First-principles data

Pt2HgTe3 (#164); DFT (PBEsol); formation energy: -0.31 eV/atom
PbCdS2 (#8), at 1 gigapascals; r2SCAN+rVV10; lattice constant a: 11.64 Å; lattice constant b: 3.899 Å; lattice constant c: 4.080 Å; density: 6.881 g/cm³; mean distance to the nearest neighbour: 2.675 Å; shortest distance from Pb to its first shell of neighbours: 2.830 Å
HfSn3S8 (#166); DFT (PBE); electron effective mass: 0.45 m_e
GaGe (F-43m); vdW-DF-cx; density of states within about 0.2 eV of the Fermi level: 0.599 states/eV per atom; mean Fermi velocity: 7.413 10⁵ m/s
MnFe2Ni3 (#12); BLYP (remark: doubtful: it includes the strain energy of another functional's geometry); formation energy: 0.01 eV/atom
CaFCl (#194), uniaxially strained by +1.5% along [1-100]; DFT (PBE); volume: 18.7 Å³/atom [measured: unstrained CaFCl (P4/nmm): volume = 17.23 Å³/atom (diffraction)]
lead zirconium oxide (#38); DFT (PBEsol); lattice constant a: 4.118 Å; lattice constant b: 5.864 Å; lattice constant c: 5.995 Å; density: 7.947 g/cm³; mean distance to the nearest neighbour: 2.097 Å [measured: a = 4.134, b = 5.89, c = 5.897 Å (diffraction, on the paper's own axes); PbZrO3 (Pbam): density = 8.3 g/cm³]
Cd2ZnSe2Te (#71); DFT (PBE); density of states within about 0.2 eV of the Fermi level: 0.229 states/eV per atom
HfZrSnTe6 (#156); PBE+D3(BJ); density of states within about 0.2 eV of the Fermi level: 0.341 states/eV per atom
fluorite cadmium(II) fluoride, lattice fixed to that of CaF2; r2SCAN meta-GGA; static dielectric constant: 8.8 [measured: unstrained CdF2 (fluorite, Fm-3m): static permittivity = 8.33 (298 K)]
hexagonal lutetium(III) oxide; PET-OMat-S+D3(BJ) (machine-learned potential); volume: 12.4 Å³/atom [measured: Lu2O3 (I213): volume = 13.94 Å³/atom (diffraction)]
InGaTe2, sheet; DFT-LDA (remark: doubtful); electron affinity: 4.14 eV
dimagnesium stannide (#225), lattice fixed to that of Mg2Ge; DFT (PBE) (remark: doubtful: the gap is so narrow that the bands may be crossed or inverted); calculated smallest direct gap: 2.142 eV
CuF2, sheet, on the lattice of AgF2; r2SCAN meta-GGA; largest spin moment on one atom: 0.752 μB
CdZn3S4 (#156), +1.5% biaxial strain in (10-10), no Poisson relaxation; DFT (PBE); lowest optical phonon at the zone centre (negative if imaginary): 44.30 cm⁻¹; mean electronic relative permittivity: 6.015
CsNaPb2Cl6 (#123); PET-OMat-S+D3(BJ) (machine-learned potential); formation energy: -1.61 eV/atom